Calculated properties

Li4Fe3CoO8 in R-3m, +1% uniaxial strain along [0001] | GGA-PBE | net magnetization 0.84 μ_B/atom
Pb₂SnTiO₆ in P2₁/c | GGA-PBEsol | m_h* (harmonic average over directions) 0.725 m_e
PtPdTe₂Se₂ in Pm, uniaxial strain ε = +1.2% along [010] | GGA-PBEsol | density of states within about 0.2 eV of the Fermi energy 0.418 states/eV per atom | strain-induced change in total energy 1.058 meV/atom | uniaxial stress (tension positive) 1.292 GPa
GeSi₅C₆ in P3m1 | r²SCAN+rVV10 | atomic volume 10.6 Å3/atom
AlB2-type tungsten diboride | BLYP | atomic volume 9.2 Å3/atom [experimental value: volume 8.03 Å³/atom (diffraction)]
PdRu3GeSi3 in Pm | GGA-PBEsol | density of states within about 0.2 eV of the Fermi energy 0.489 states/eV per atom
InGaAl₂N₄ in Pm | GGA-PBEsol | atomic volume 11.9 Å3/atom
zirconium dihydride (ZrH₂) in I4/mmm, fixed TiH₂ cell | GGA-PBE | mean distance to the closest neighbouring atom 1.915 Å | ⟨d⟩ from the Zr site to its 8 NNs 1.915 Å
Na₂YS₂F in Cmmm | GGA-PBEsol (remark: doubtful) | m_h* (harmonic average over directions) 0.980 m_e
ScAg₂ in I4/mmm, uniaxial strain ε = +1.5% along [110] | GGA-PBE | atomic volume 19.2 Å3/atom
hafnium silicate (HfSiO₄) in P3̄m1 | SevenNet-0 (machine-learned potential) | atomic volume 22.6 Å3/atom [experimental value: HfSiO4 (I41/amd): volume 10.73 Å³/atom (diffraction)]
MnFe₂PdNi₂ in Cm | SevenNet-l3i5 (machine-learned potential) | atomic volume 12.5 Å3/atom
ordered GeS₀.₅Se₀.₅ in P4/nmm | PET-MAD-S 1.6 (machine-learned potential) | min. optical phonon freq. at Γ (imag. as negative) -132.8 cm⁻¹
Pd3Ni3Zn2N2 in P4mm | MACE-MPA-0 (machine-learned potential) | atomic volume 12.4 Å3/atom
ScAlN2 in C2/m, -1% uniaxial strain along [001] | HSE | calculated VBM–CBM gap 1.84 eV
LiCl in P63mc | optB88-vdW | min. optical phonon freq. at Γ (imag. as negative) 70.79 cm⁻¹
YTaO4 in P-4m2 | GGA-PBEsol | m_h* (harmonic average over directions) 1.363 m_e
HfWMo₂N₄ in P2/m, ε_biax = +1% in the (100) plane | SevenNet-l3i5 (machine-learned potential) | atomic volume 10.7 Å3/atom
Fe₂PtNiB₂ in Fmm2 | PET-OMat-S (machine-learned potential) | atomic volume 9.9 Å3/atom
KAlRu₂O₆ in Imm2 | MACE-MPA-0 (machine-learned potential) | atomic volume 11.1 Å3/atom
MnFe₄Co₂ in Fmm2 | MEAM (force field) (remark: without LO-TO splitting) | highest optical phonon frequency at Γ 302 cm⁻¹
Rb₃TaO₈ in I4̄2m, under uniaxial strain of +2.4% in the [100] direction, other dimensions fixed | r²SCAN | strain-induced change in total energy 1.904 meV/atom | uniaxial stress (tension positive) 1.744 GPa
CoRuSi₂ in P4mm, external pressure of 12 GPa | PET-MAD-S 1.6 (machine-learned potential) | atomic volume 11.4 Å3/atom
gamma-TiAl in P4/mmm | GGA-PBE (remark: doubtful: it includes the strain energy of another functional's geometry) | relative energy vs. the P3m1 polymorph -306.1 meV/atom
WMo₂ReS₈ in P3m1 | revTPSS | net magnetization 0.04 μ_B/atom
hafnium germanate (HfGeO₄) in R3̄m | HSE | calculated lowest direct bandgap 3.469 eV
CsAu₃O₂ in P3̄m1 | GLLB-SC (remark: doubtful) | m_h* (harmonic average over directions) 0.823 m_e
In2GaAlS6 in P-6m2 | GGA-PBE | min. optical phonon freq. at Γ (imag. as negative) -103.5 cm⁻¹
Ga₂CS in P3m1, ε_biax = +1% in the (0001) plane | GGA-PBE | lattice parameter c 6.211 Å | density 4.442 g/cm^3 | ε_zz (z normal to the (0001) plane) -0.431 %
KRbCu2O3 in R-3m | GGA-PBE (remark: without LO-TO splitting) | highest optical phonon frequency at Γ 700 cm⁻¹
NaAgLu₂O₄ in I4̄m2 | HSE06@PBE | calculated VBM–CBM gap 1.95 eV
NaH in Fm-3m, +1% biaxial strain in the (001) plane | GGA-PBE (remark: without LO-TO splitting) | highest optical phonon frequency at Γ 517 cm⁻¹ [experimental value: unstrained NaH (Fm-3m): highest zone-centre phonon 500.3 cm⁻¹ (powder, zone-centre TO phonon)]